Calculated properties

- anti-CdCl2-type dicesium oxide, ε_biax = -2.25% in the (0001) plane: RPBE (remark: doubtful: it relaxed to a cell whose proportions differ from the given one's by over 8%) volume 45 Å³ per atom; vs measured: unstrained Cs2O (R-3m): volume = 33.10 Å³/atom (diffraction)
- Fe12Pt3Pd in I4/mmm, -1% uniaxial strain along [001]: MACE-MPA-0 (machine-learned potential) volume 13 Å³ per atom
- Heusler MnRu2Si in #225: SevenNet-l3i5 (machine-learned potential) (remark: not the ground state) volume 13 Å³ per atom
- half-Heusler ErNiSb in F-43m: DFT (PBEsol) volume 20 Å³ per atom; vs measured: volume = 20.55 Å³/atom (diffraction)
- hexagonal SrMg2 in #194: MACE-MPA-0 (machine-learned potential) volume 31 Å³ per atom; vs measured: volume = 31.40 Å³/atom (diffraction)
- rhombohedral In4NP2As in #160: GFN1-xTB (tight binding) volume 24 Å³ per atom
- Si3C2Ge in P3m1, at 6 GPa: DFT (PBEsol) volume 12 Å³ per atom
- α-GeSe in Pnma: r2SCAN+rVV10 volume 24 Å³ per atom; vs measured: volume = 22.57 Å³/atom (diffraction)
- Heusler TiCo2Mn in #225: DFT (PBE) volume 12 Å³ per atom
- ZrTi2Zn2Sn2 in Fmmm, -1% biaxial strain in the (010) plane: DFT (PBE) volume 18 Å³ per atom
- orthorhombic GePdO2 in #74: DFT (r2SCAN) volume 13 Å³ per atom
- wurtzite ZnS in P63mc, -1% biaxial strain in the (10-10) plane: Stillinger-Weber (force field) volume 20 Å³ per atom; vs measured: unstrained ZnS (P63mc): volume = 19.81 Å³/atom (diffraction)
- monoclinic PtPd2NiSi4 in #6, ε_biax = +1.5% in the (001) plane: DFT (PBE) volume 15 Å³ per atom
- Sn3Sb4 in I-43d, at 20 GPa: DFT (PBEsol) volume 22 Å³ per atom
- HgCd2SeTe2 in P3m1: DFT (PBEsol) volume 32 Å³ per atom
- trigonal GaBNP in #156: DFT (PBE) volume 12 Å³ per atom